Simulation summary

| crystal | space group | system | method | remark | result | measured |
|---|---|---|---|---|---|---|
| NbVBr6 (niobium vanadium bromide) | I4/mmm, No. 139 | - | hybrid DFT (HSE06) | - | enthalpy of formation -1.06 eV/atom | - |
| PtTe2 | P-3m1 | - | PET-OMat-S (machine-learned potential) | - | atomic volume 26.1 Å3/atom | volume 24.43 Å³/atom (diffraction) |
| Ti2Sn2Te3SSe4 | P1, No. 1 | - | hybrid DFT (HSE06) | - | longest S bond length in the first coordination shell 2.428 Å | - |
| intermetallic Ti2VMo9 | Immm, No. 71 | - | PET-MAD-S 1.6 (machine-learned potential) | - | bulk elastic modulus 175 GPa | - |
| In2Al2NSb3 | Pmm2, No. 25 | - | rMS-RPBEl | - | enthalpy of formation 0.06 eV/atom | - |
| Mg2YAs2 | P-3m1 | - | DFT-PBEsol | - | enthalpy of formation -0.88 eV/atom | - |
| CuTl2PS2 | I-4m2, No. 119 | - | DFT-PBEsol | doubtful; metallic, and in good metals electrons carry most of the heat; the lattice part leaves out scattering by electrons, so may be too high | phonon thermal conductivity along the c-axis at 300 K 2.984 W/(m·K) | - |
| Mg2CdO3 (magnesium cadmium oxide) | I4/mmm, No. 139 | - | DFT (r2SCAN) | - | enthalpy of formation -2.32 eV/atom | - |
| intermetallic YCuAu2 | I4/mmm, No. 139 | cell parameters taken from YPtAu2 | DFT (r2SCAN) | - | density of electronic states g(E) within roughly 0.2 eV on either side of the Fermi level 0.475 states/eV per atom; average band velocity magnitude at EF 5.085 10⁵ m/s; isotropically averaged Drude plasma energy 4.762 eV; bare in-plane plasma frequency ωp,ab 5.224 eV; unscreened plasma frequency along c 3.668 eV; direction-averaged ρλ 13.49 10⁻¹⁶ Ω m² | - |
| Ge4SSe2Te | C2/m, No. 12 | - | hybrid DFT (HSE06) | doubtful | mh* (harmonic average over directions) 0.047 mₑ | - |
| AlTe (aluminum telluride) | P-3m1, No. 164 | - | HSE06+D3 | without LO-TO splitting | maximum zone-center phonon frequency (no LO-TO splitting) 446 cm^-1 | - |
| hexagonal ZnTiO3 | - | [0001] axis strained uniaxially by +0.75% | MS-B86bl | - | E_strained − E_unstrained 0.497 meV/atom; applied uniaxial stress (σ > 0 for tension) 1.725 GPa | - |
| intermetallic FeV | Pm-3m, No. 221 | - | DFT (LDA) | - | net magnetization 0.35 μB/atom | net moment 0.41 μB/atom (roughly) |
| CsCl-type CsI | - | external pressure of 2 GPa | DFT-PBEsol | - | theoretical lowest direct band-gap energy E_dir 3.831 eV | CsI (B2 (CsCl-type), Pm-3m) at ambient pressure: band gap 6.3 eV |
| Ga2AlN2As | Imm2, No. 44 | - | DFT-PBEsol | - | polycrystalline shear wave velocity 3.658 km s⁻¹; Debye temperature from elastic constants 500.1 K | - |
| Cd2Pb2P3Sb | C2, No. 5 | - | PET-OMat-S (machine-learned potential) | - | atomic volume 30.1 Å3/atom | - |
| intermetallic W2CuPd3 | Pmm2, No. 25 | cell parameters taken from W2PtPd3 | EAM (force field) | without LO-TO splitting | maximum zone-center phonon frequency (no LO-TO splitting) 176 cm^-1 | - |
| Ta8Ni3C (tantalum nickel carbide) | P422, No. 89 | - | MACE-MPA-0 (machine-learned potential) | without LO-TO splitting | maximum zone-center phonon frequency (no LO-TO splitting) 297 cm^-1 | - |
| Ca3STe2 | I4/mmm, No. 139 | - | DFT-PBEsol | doubtful | me* 0.34 mₑ | - |
| Sr2CdAsSb | Cmc2_1, No. 36 | (010)-plane biaxial strain: +1.5%, cell clamped out of plane | PET-OMat-S (machine-learned potential) | - | minimum optical phonon frequency ω_min at the Γ point (imaginary modes negative) 48.66 cm^-1 | - |
| CsK2Br3 (cesium potassium bromide) | Immm, No. 71 | - | MACE-MPA-0 (machine-learned potential) | - | atomic volume 42.0 Å3/atom | - |
| Be2Cd2HgSe5 (beryllium cadmium mercury selenide) | R3m, No. 160 | - | DFT-PBEsol | - | atomic volume 23.5 Å3/atom | - |
| Ag2O3 (silver oxide) | Fdd2, No. 43 | -1% biaxial strain parallel to (100) | r2SCAN0 | - | theoretical Eg 2.86 eV | - |
| intermetallic LiCaRuGa3 | R3m, No. 160 | +0.75% biaxial strain parallel to (0001) | DFT-PBEsol | without LO-TO splitting | maximum zone-center phonon frequency (no LO-TO splitting) 352 cm^-1 | - |
| Rh3P3I5Br | P31m, No. 157 | - | HSE06+D3(BJ) | - | theoretical Eg 0.48 eV | - |
| intermetallic Co3CuAl4 | P4/mmm, No. 123 | - | optPBE-vdW | - | minimum optical phonon frequency ω_min at the Γ point (imaginary modes negative) 108.2 cm^-1 | - |
| Cd3ZnO4 | P-43m | +0.5% biaxial strain in the (110) plane | DFT-PBEsol | - | E_strained − E_unstrained 0.289 meV/atom; average in-plane normal stress (+ tensile, − compressive) 0.631 GPa | - |
| güggenite (MgCu2O3) | - | - | TM | - | density of electronic states g(E) within roughly 0.4 eV on either side of the Fermi level 0.355 states/eV per atom | - |
| V3N (vanadium nitride) | P6_322, No. 182 | - | DFT-PBEsol | - | density of electronic states g(E) within roughly 0.2 eV on either side of the Fermi level 1.130 states/eV per atom | - |
| Rb2LaYTe4 (rubidium lanthanum yttrium telluride) | P2/m, No. 10 | - | r2SCAN+D3(BJ)-ATM | - | mean clamped-ion dielectric constant 5.636; zero-frequency electronic refractive index (directional average) 2.374 | - |
| SrC2 (strontium carbide) | P4_2/mnm, No. 136 | - | TASK | - | theoretical Eg 2.98 eV | - |
| AlBAs2 | R3m, No. 160 | external pressure of 5 GPa | PBE0 | - | theoretical lowest direct band-gap energy E_dir 2.197 eV | - |